{"compound": "GaCoMn₂", "space_group": "F4̄3m, No. 216", "system": "(001) in-plane biaxial strain of +2.4%", "method": "DFT-PBEsol", "remark": "doubtful", "atomic volume [A^3/atom]": 11.6}
{"compound": "8H-SiC", "space_group": "P63mc", "system": "+3% uniaxial strain along [1-100]", "method": "HSE06+BSE", "real part of the complex refractive index at 589 nm with excitonic effects": 2.744, "observed": "unstrained SiC (phase not stated): refractive index 2.64 (at 632 nm)"}
{"compound": "Cu₃SbTeS₃", "space_group": "R3m, No. 160", "method": "SevenNet-0 (machine-learned potential)", "incompressibility [GPa]": 57}
{"compound": "HgZn3O4", "space_group": "P-4m2", "method": "MACE-MPA-0 (machine-learned potential)", "G_Hill [GPa]": 30.43, "E_Hill [GPa]": 83.87, "elastic constant C11 [GPa]": 170.3, "elastic constant C12 [GPa]": 61.01, "elastic constant C13 [GPa]": 105.5, "elastic constant C33 [GPa]": 152.9}
{"compound": "Pd₁₀TaHf", "space_group": "C2/m, No. 12", "method": "WC+SOC", "N(E) within ~0.4 eV of E_F [states/eV per atom]": 0.528}
{"compound": "Bi₂PdBaO₆", "space_group": "R3, No. 146", "method": "DFT-r2SCAN", "static dielectric constant κ": 19.4}
{"compound": "Zn₂PdMo", "space_group": "P4/mmm, No. 123", "method": "OFR2", "formation energy per atom [eV atom⁻¹]": -0.15}
{"compound": "B4 magnesium selenide", "system": "(0001) in-plane biaxial strain of +2%", "method": "GW (G0W0 from r²SCAN)", "calculated minimum direct band gap [eV]": 4.236, "observed": "unstrained MgSe (zincblende, F-43m): band gap 4.0 eV"}
{"compound": "CsOsF6", "space_group": "R-3m", "system": "+2.4% shear strain between [1-100] and [11-20]", "method": "DFT-PBEsol", "highest spin moment of any atom [μ_B]": 1.587, "strain energy per atom [meV per atom]": 0.244, "τ_shear [GPa]": 0.173}
{"compound": "Al5N4As", "space_group": "I-4m2", "method": "DFT-PBEsol", "formation energy per atom [eV atom⁻¹]": -1.05}
{"compound": "Zn₂Mg₂Se₃Te", "space_group": "Cm, No. 8", "method": "DFT (LDA)", "direction-averaged hole mass m_h (harmonic mean) [mₑ]": 0.250}
{"compound": "WRhNi4", "space_group": "F-43m", "method": "DFT-PBEsol", "incompressibility [GPa]": 283}
{"compound": "LiAuNb", "space_group": "Cmme, No. 67", "system": "constrained to the NbAuAg lattice", "method": "DFT-r2SCAN", "lowest zone-centre optic mode frequency (negative when imaginary) [1/cm]": 38.43}
{"compound": "V₂HfO₄", "space_group": "I4₁/amd, No. 141", "method": "DFT-r2SCAN", "magnetization M [μB per atom]": 0.00}
{"compound": "GaB₃As₃Bi", "space_group": "P3m1, No. 156", "method": "DFT-HSE06", "incompressibility [GPa]": 102}
{"compound": "RuScSr₂O₆", "space_group": "Fm3̄m, No. 225", "method": "rMS-RPBEl", "remark": "not the ground state", "formation energy per atom [eV atom⁻¹]": -2.34}
{"compound": "GeSbSe₃", "space_group": "R3̄, No. 148", "system": "under uniaxial strain of -0.5% in the [11̄00] direction", "method": "HSE06+D3(BJ)", "calculated minimum direct band gap [eV]": 0.375, "strain energy per atom [meV per atom]": 0.137, "uniaxial normal stress (compression negative) [GPa]": -0.320}
{"compound": "InNi₂", "space_group": "Fd3̄m, No. 227", "method": "OFR2", "formation energy per atom [eV atom⁻¹]": -0.04}
{"compound": "GeBiTe₃", "space_group": "R3̄, No. 148", "method": "rVV10", "remark": "without LO-TO splitting", "highest-frequency Γ mode without LO–TO splitting [1/cm]": 264}
{"compound": "Ca₄N₂HBr", "space_group": "R3̄m, No. 166", "method": "DFT-PBEsol", "G_Hill [GPa]": 39.89, "E_Hill [GPa]": 97.23, "elastic constant C11 [GPa]": 134.2, "elastic constant C12 [GPa]": 36.89, "elastic constant C13 [GPa]": 25.23}
{"compound": "ScRhPdCd", "space_group": "F-43m", "method": "DFT-PBEsol", "formation energy per atom [eV atom⁻¹]": -0.67}
{"compound": "Sn7C", "space_group": "Pm", "method": "DFT-r2SCAN", "minimum first-shell distance around C [angstrom]": 2.223, "maximum first-shell C–neighbour separation r_max [angstrom]": 2.430}
{"compound": "alpha-SnS", "space_group": "Pnma", "system": "+1.5% biaxial strain in the (001) plane", "method": "HISS", "atomic volume [A^3/atom]": 25.5, "observed": "unstrained SnS (Pnma): volume 24.54 Å³/atom (diffraction)"}
{"compound": "MgCaSrN₆C₆O₆", "space_group": "R3, No. 146", "method": "r²SCAN+D3(BJ)-ATM", "static dielectric constant κ": 9.4}
{"compound": "tetragonal Mn₃Ge", "method": "DFT-r2SCAN", "remark": "not the ground state", "mean Fermi velocity ⟨v_F⟩ [10⁵ m/s]": 3.517, "spin polarization around the Fermi energy [%]": -38.25, "highest spin moment of any atom [μ_B]": 2.812, "observed": "ordered moment 1.9 μB (D0_22, for Mn, 298 K, composition Mn3.4Ge, site II)"}
{"compound": "GaSrPO", "space_group": "P3m1, No. 156", "method": "DFT-PBEsol", "static dielectric constant κ": 13.0}
{"compound": "ZrHfCa₂P₄", "space_group": "P2/m, No. 10", "method": "DFT-r2SCAN", "Θ_D (elastic) [K]": 429.1}
{"compound": "TaRb₂SCl₅", "space_group": "I4mm, No. 107", "method": "OFR2", "atomic volume [A^3/atom]": 27.0}
{"compound": "trigonal selenium", "system": "(112̄0) in-plane biaxial strain of +1.6%", "method": "MACE-MPA-0+D3(BJ) (machine-learned potential)", "strain energy per atom [meV per atom]": 1.610, "average in-plane normal stress (+ tensile, − compressive) [GPa]": 0.555}
{"compound": "ordered SnS₀.₅Te₁.₅", "space_group": "P3̄m1, No. 164", "method": "rVV10", "N(E) within ~0.4 eV of E_F [states/eV per atom]": 0.636}
{"compound": "Nb5Mo", "space_group": "Cmmm", "method": "DFT-r2SCAN", "atomic volume [A^3/atom]": 17.6}
{"compound": "Ni₂Ru₂Mo", "space_group": "I4mm, No. 107", "system": "+1.5% shear deformation between [001] and [110]", "method": "DFT-r2SCAN", "remark": "without LO-TO splitting", "highest-frequency Γ mode without LO–TO splitting [1/cm]": 250}